Simulation summary

cobalt sesquiselenide (Pbcn, No. 60) by r2SCAN+rVV10 -> magnetic moment per atom 0.00 Bohr magnetons per atom
YCsS₂ (R-3m, No. 166) by r2SCAN+rVV10 -> magnetic moment per atom 0.00 Bohr magnetons per atom
Ta₆Sr₅O₂₀ (P-1, No. 2) by r2SCAN+rVV10 -> magnetic moment per atom 0.00 Bohr magnetons per atom
WGd₂O₆ (P2₁2₁2₁, No. 19) by r²SCAN (remark: the magnetic order is undecided) -> magnetic moment per atom 0.00 Bohr magnetons per atom
Al₁₉Cu₆S₃₂ (Cm, No. 8) by r²SCAN (remark: the magnetic order is undecided) -> magnetic moment per atom 0.02 Bohr magnetons per atom
GaFe₆Te₂ (Cmcm, No. 63) by r²SCAN (remark: the magnetic order is undecided) -> magnetic moment per atom 1.83 Bohr magnetons per atom
M-type gadolinium tantalate (C2/c, No. 15) by r²SCAN -> magnetic moment per atom 0.00 Bohr magnetons per atom [expt.: saturation moment per atom = 1.147 μB (powder, saturating magnetisation at 2 K and 9 T)]
N₈O₁₆CuP₇F₄₈ (Cmmm, No. 65) by HSE06+D3 -> magnetic moment per atom 0.00 Bohr magnetons per atom
Ni₃Cs₂Ge₅ (R-3m, No. 166) by r2SCAN+rVV10 -> magnetic moment per atom 0.00 Bohr magnetons per atom
La11AuNb4O28 (P1) by HSE -> magnetic moment per atom 0.00 Bohr magnetons per atom
TaTlO₃ (P4mm, No. 99) by r2SCAN+rVV10 -> magnetic moment per atom 0.00 Bohr magnetons per atom
AlGaCaTe₄ (I-4, No. 82) by r2SCAN+rVV10 -> magnetic moment per atom 0.00 Bohr magnetons per atom
Zr16Cd5Ga5N8 (R3m) by r²SCAN -> magnetic moment per atom 0.00 Bohr magnetons per atom
CdK₂H₄ (Pnma, No. 62) by r²SCAN -> magnetic moment per atom 0.00 Bohr magnetons per atom
Ta₆Ba₃Si₄O₂₆ (P-62m, No. 189) by r²SCAN -> magnetic moment per atom 0.00 Bohr magnetons per atom
Ga₄La₂O₉ (Pnma, No. 62) by r2SCANh -> magnetic moment per atom 0.00 Bohr magnetons per atom
U₂MnN₃ (Immm, No. 71) by r²SCAN -> magnetic moment per atom 0.26 Bohr magnetons per atom
AlNaTeS (C2/c, No. 15) by r2SCAN+rVV10 -> magnetic moment per atom 0.00 Bohr magnetons per atom
Li₆NaCsSi₈O₂₀ (Pm, No. 6) by r2SCAN+rVV10 -> magnetic moment per atom 0.00 Bohr magnetons per atom
V₂Ag₅O₈ (P-4, No. 81) by r²SCAN -> magnetic moment per atom 0.06 Bohr magnetons per atom
Fe₄LaP₂ (P4₂/mnm, No. 136) by r²SCAN -> magnetic moment per atom 1.51 Bohr magnetons per atom
VCaO₂ (I4₁/amd, No. 141) by r2SCAN+U -> magnetic moment per atom 0.00 Bohr magnetons per atom
Hf2ZrTi2Os5Ir5Al5 (I-4m2) by r²SCAN -> magnetic moment per atom 0.00 Bohr magnetons per atom
PdSrF₄ (I4/mcm, No. 140) by r²SCAN -> magnetic moment per atom 0.00 Bohr magnetons per atom
Ra2Ta2O7 (Cmcm) by r2SCAN+rVV10 -> magnetic moment per atom 0.00 Bohr magnetons per atom
Ta₂FeCu₃Cs₆Se₄S₈ (Fddd, No. 70) by r²SCAN -> magnetic moment per atom 0.12 Bohr magnetons per atom
GeSi₂O₆ (P4₂/mnm, No. 136) by r2SCAN+rVV10 -> magnetic moment per atom 0.00 Bohr magnetons per atom
CuYS₂ (P3m1, No. 156) by r²SCAN -> magnetic moment per atom 0.00 Bohr magnetons per atom
Hf₃Si₄AsTe (Amm2, No. 38) by r²SCAN -> magnetic moment per atom 0.00 Bohr magnetons per atom
(CO2)(SO2F2) (P42cm) by r2SCAN+rVV10 -> magnetic moment per atom 0.00 Bohr magnetons per atom
YNa₁₀Sb₉Te₂₀ (C2/c, No. 15) by r2SCAN+rVV10 -> magnetic moment per atom 0.00 Bohr magnetons per atom
Ti₂ThK₂O₇ (Cmc2₁, No. 36) by r²SCAN -> magnetic moment per atom 0.00 Bohr magnetons per atom